Simulation summary

Compound & Symmetry & System & Method & Remark & Result & experiment \\
\hline
TiNb2HfO8 & Pm & Se-on-O substitution (Se_O) (site 4 of 8), 1 out of 16 & HSE06 & doubtful: it includes the strain energy of another functional's geometry & substitution energy 3.36 eV & - \\
Zn2Rh3Zr & P-3m1 & neutral Zn vacancy (V_Zn) (site 1 of 3), 36 atoms per supercell & LDA & - & density of states within about 0.4 eV of the Fermi level 0.423 states/eV per atom & - \\
ZrRhCuIn & F-43m & - & PET-OMAD-S (machine-learned potential) & - & volume 16.4 Å³/atom & - \\
VNb3N5 & Cm & - & GGA-PBEsol & - & volume 10.6 Å³/atom & - \\
In3PdIr2Mg3 & - & (10-10)-oriented film, roughly 13 angstroms thick, using the ordered phase's crystallographic axes, outermost indium atoms replaced by mercury & GGA-PBEsol & - & mean distance to the nearest neighbour 2.703 Å; height between the outermost atoms 11.60 Å; distance from a replaced site to the nearest atom of the rest of the film 2.726 Å & - \\
MgHg4STe4 & Imm2 & (010) surface, 9.1 Å film & GGA-PBEsol & - & surface energy 0.20 J/m2 & - \\
Mo5WTa & I4mm & neutral Ta-on-Mo antisite (Ta_Mo) (site 5 of 5), 35-atom simulation cell, with respect to the elemental phases & SevenNet-l3i5 (machine-learned potential) & - & formation energy -0.17 eV & - \\
Ga2Sc6O & Fm-3m & - & SevenNet-0 (machine-learned potential) & - & volume 18.4 Å³/atom & - \\
Rh2Si & Pnma & Sn-on-Si substitution (Sn_Si), 1 out of 8 & LDA & doubtful: it includes the strain energy of another functional's geometry & substitution energy 1.95 eV & - \\
Ca2AgAu3Ge2S8 & P2 & - & r²SCAN & - & mean distance from Ag to its 5 nearest neighbours 2.828 Å; mean distance from Au to its 5 nearest neighbours 2.828 Å & - \\
Ga2BP3 & P3m1 & (11-20) facet, 7.3 Å thick film & HSE06 & - & surface energy 0.65 J/m2 & - \\
Ga3Rh2RuSc3 & P-62m & neutral Ga-on-Rh antisite (Ga_Rh), 27 atoms per supercell & rMS-RPBEl & - & density of states within about 0.4 eV of the Fermi level 0.634 states/eV per atom & - \\
beta-Cu2V2O7 & C2/c & - & AM05 & not the ground state; doubtful: the run may have ended in a false, metastable or unconverged electronic or spin state & calculated band gap 0.00 eV & band gap 1.91 eV (optical absorption edge) \\
BiSbSTe2 & Cm & - & LDA & doubtful: it includes the strain energy of another functional's geometry & formation energy -0.19 eV/atom & - \\
lacunar spinel GaTi4S8 & - & (0 0 1) facet, 14.8 Å thick film & MS-B86bl & - & density of states within about 0.2 eV of the Fermi level 0.619 states/eV per atom & - \\
Ga2NiRh3 & P4/mmm & (1 1 0) facet, 8.4 Å thick film & r²SCAN & doubtful & spin polarisation near the Fermi level -19.34 % & - \\
CuTi4Se8 & I-4m2 & - & LAK & - & density of states within about 0.4 eV of the Fermi level 0.519 states/eV per atom & - \\
VTiS3 & P2_1/m & (0 1 0) facet, 9.7 Å thick film & HSE06 & - & calculated band gap 0.00 eV & - \\
Ag5Au & P4/mmm & (1 1 0) facet, 8.1 Å thick film & PET-MAD-S 1.6 (machine-learned potential) & - & surface energy 1.05 J/m2 & - \\
NiCo2TaSi5 & P3m1 & (11-20) facet, 5.7 Å thick film & r²SCAN & doubtful: it includes the strain energy of another functional's geometry & surface energy 2.06 J/m2 & - \\
BiIn6Sb2Se3 & C2/m & - & BLYP & doubtful: it includes the strain energy of another functional's geometry & energy of mixing from In2SbSe and In2BiSe in the P4/mmm structure 0.464 meV/atom & - \\
Ti2Ag2Sc2Se7S & Cm & - & PET-OMAD-S (machine-learned potential) & - & shear modulus (Hill average) 20.33 GPa; Young's modulus (Hill average) 55.43 GPa; highest zone-centre vibration of the computed cell 329.4 cm⁻¹; energy of mixing from ScAgTiS4 and ScAgTiSe4 in the Imma structure 3.207 meV/atom; Poisson's ratio (Hill average) 0.363; longitudinal speed of sound in a polycrystal 4.269 km/s & - \\
Ag3In4Sn & P3m1 & neutral Sn-on-Ag antisite (site 1 of 3), 32-atom cell, from the pure elements & GGA-PBEsol & doubtful & formation energy -0.06 eV & - \\
VCaNaO4 & Cmcm & Sn-on-vanadium substitution (Sn_V), 1 out of 4 & HSE06 & - & calculated widest gap near the Fermi level 4.005 eV; calculated gap between filled and empty levels 0.000 eV; net spin moment of the cell 1 μB; largest spin moment on one atom 0.375 μB & - \\